{"compound": "CdO", "space_group": "Fm3̄m, cubic", "system": "+2.4% biaxial strain in the (001) plane", "method": "HISS", "strain energy per atom [meV atom⁻¹]": 8.729, "average in-plane normal stress (+ tensile, − compressive) [GPa]": 4.261}
{"compound": "TiGeO₄", "space_group": "I4̄m2, tetragonal", "system": "on the lattice of TiSnO4", "method": "r2SCAN", "lowest optical-branch frequency at the BZ center (negative for an imaginary mode) [cm⁻¹]": 137.8, "mean high-frequency relative permittivity": 5.243, "static refractive index n(0) averaged over directions": 2.290, "linear birefringence (e-ray index minus o-ray index)": 0.062}
{"compound": "W₄V₂CN", "space_group": "P3̄m1, trigonal", "method": "MACE-MPA-0 (machine-learned potential)", "enthalpy of formation [eV atom⁻¹]": 0.1}
{"compound": "Na3IF2", "space_group": "P-3m1", "method": "HSE06", "remark": "without LO-TO splitting", "highest optical phonon frequency at Γ [cm⁻¹]": 287}
{"compound": "BaY2Se3", "space_group": "P-3m1", "system": "on the lattice of BaLa2Se3", "method": "OFR2", "computed band gap [eV]": 0.0}
{"compound": "SrIn₂O₄", "space_group": "P2₁, monoclinic", "method": "PBEsol", "ε(0)": 13, "measured": "SrIn2O4 (Pnma): static permittivity = 12.3 (polycrystal, 96.5% dense, microwave dielectric measurement)"}
{"compound": "Hf₂AlC", "space_group": "R3m, rhombohedral", "method": "r2SCAN", "V/N [Å^3/atom]": 17}
{"compound": "La₂S₃", "space_group": "R3̄c, rhombohedral", "method": "HSE06", "computed smallest valence-to-conduction band gap at the same k-point [eV]": 3.709, "measured": "La2S3 (γ, Th3P4-defect structure, I-43d): optical gap = 2.8 eV"}
{"compound": "Hf₃Se₅Te", "space_group": "R3, rhombohedral", "method": "rVV10", "elastic constant C44 [GPa]": 10.77, "Poisson's ratio from the Hill-averaged bulk and shear moduli": 0.232}
{"compound": "Mg₄ZnS₅", "space_group": "R3m, rhombohedral", "method": "SevenNet-l3i5+D3(BJ) (machine-learned potential)", "bulk modulus B0 [GPa]": 63}
{"compound": "MgWSe₄", "space_group": "C2/c, monoclinic", "method": "GW (G₀W₀@HSE06)", "computed smallest valence-to-conduction band gap at the same k-point [eV]": 1.013}
{"compound": "CdHgSe2", "space_group": "R3m", "method": "r²SCAN+rVV10", "computed band gap [eV]": 0.0}
{"compound": "MgVO₃", "space_group": "Cmcm, orthorhombic", "method": "SCAN+rVV10", "conduction-band effective mass [m_0]": 2.20}
{"compound": "YRhCoP₂", "space_group": "I4̄m2, tetragonal", "method": "MS-PBEl", "remark": "not the ground state", "V/N [Å^3/atom]": 15}
{"compound": "Cr2Ta2C3", "space_group": "C2/m", "system": "+3% biaxial strain in the (010) plane", "method": "HSE06", "density of electronic states g(E) within roughly 0.2 eV on either side of the Fermi level [states/eV per atom]": 0.276, "strain energy per atom [meV atom⁻¹]": 33.95, "average in-plane normal stress (+ tensile, − compressive) [GPa]": 16.11}
{"compound": "AlBN₂", "space_group": "R3m, rhombohedral", "system": "+0.75% uniaxial strain along [0001]", "method": "r2SCAN", "mean strain normal to the load axis [%]": -0.105}
{"compound": "HfAg₂", "space_group": "P4/nmm, tetragonal", "method": "PBEsol", "D_calc [g/cm^3]": 11.90, "nearest-neighbor distance averaged over all atoms [angstrom]": 2.861, "lattice parameter a [angstrom]": 3.151, "c [angstrom]": 11.08, "mean bond length between the Hf site and its 12 nearest neighbours [angstrom]": 3.042}
{"compound": "Ta₂WCB₂", "space_group": "Amm2, orthorhombic", "method": "RPA@r²SCAN", "enthalpy of formation [eV atom⁻¹]": 0.0}
{"compound": "Mg₃Hf₂TiIr₃Al₃", "space_group": "Imm2, orthorhombic", "system": "+0.75% biaxial strain in the (001) plane", "method": "DD-PBE0", "computed band gap [eV]": 1.3}
{"compound": "LaPtAsO6", "space_group": "P312", "method": "HSE06", "enthalpy of formation [eV atom⁻¹]": -1.8}
{"compound": "PtPd₃Mn₄", "space_group": "I4/mmm, tetragonal", "system": "-3.6% uniaxial strain along [100], other dimensions held", "method": "HSE06", "density of electronic states g(E) within roughly 0.4 eV on either side of the Fermi level [states/eV per atom]": 0.253, "maximum local spin moment [μ_B]": 4.434, "strain energy per atom [meV atom⁻¹]": 13.16, "longitudinal stress in uniaxial tension (+) or compression (−) [GPa]": -7.972}
{"compound": "AuInSn", "space_group": "P2/m", "method": "HSE06", "computed band gap [eV]": 0.0}
{"compound": "Au2BrI", "space_group": "P-421m", "system": "at 1 GPa", "method": "rVV10", "V/N [Å^3/atom]": 29}
{"compound": "CuIn₃P₂Se₂", "space_group": "P4̄m2, tetragonal", "method": "r²SCAN+rVV10", "remark": "doubtful: the gap is so narrow that the bands may be inverted", "hole conductivity effective mass (directional harmonic mean) [m_0]": 0.130}